DFT results

compound, space group, experiment, method, result
Rb3Gd5O9, "P3m1, #156", -, r²SCAN, largest atomic moment 6.87 μB; magnetisation 0.00 T; lead of parallel spins over the best other order -4 meV per magnetic atom
Na5Ti2Cl12, "P-3, #147", -, r2SCAN+rVV10, density 2.27 g/cm³; energy above competing phases 39 meV/atom; cohesive energy 3.66 eV/atom; states at Fermi level 0.50 per eV per atom
thiospinel copper thiochromite, -, "saturation moment per atom = 0.714 μB (spinel, approximate value)", GGA-PBE, magnetic moment 0.7 μB/atom
Na2TlIn, "F-43m, #216", -, r²SCAN, density 5.98 g/cm³; energy above competing phases 6 meV/atom; cohesive energy 1.86 eV/atom; states at Fermi level 0.20 per eV per atom
potassium chlorate(V), "P2_13, #198", KClO3 (P21/m): volume = 17.05 Å³/atom (diffraction), GGA-PBE, volume 20 Å³/atom
Ti4MnBi2, I4/mcm, -, r2SCAN+rVV10, magnetic moment 0.1 μB/atom
half-Heusler UPtSn, -, -, HSE, calculated band gap 1.0 eV
Li7CuFe2O10, "C2, #5", -, r²SCAN, formation energy -1.7 eV/atom
CaSc2HfO6, "R3, #146", -, r²SCAN, formation energy -3.7 eV/atom
CaLaCd2, "Fm-3m, #225", -, r²SCAN, magnetic moment 0.0 μB/atom
Ti4Nb2HgSn, "Pmmm, #47", -, r²SCAN, volume 18 Å³/atom
In2ZrF6, "C2/c, #15", -, GGA-PBE, volume 24 Å³/atom